Crystal	Symmetry	System	experimental value	Method	Volume [Å³/atom]
tetragonal Lu6GaAlC2	P4/mmm, #123	-	-	PET-OMat-S (machine-learned potential)	21.1
rhombohedral PbSc2TiO6	R32, #155	under 3 GPa	-	rVV10	12.7
tetragonal Ca2AlTaO6	P4/mmm, #123	-	-	DFT-LDA	11.3
FeSi-type RhSn	-	-1% strain applied along the [110] axis	unstrained RhSn (P213): volume = 16.92 Å³/atom (diffraction)	DFT-LDA	16.5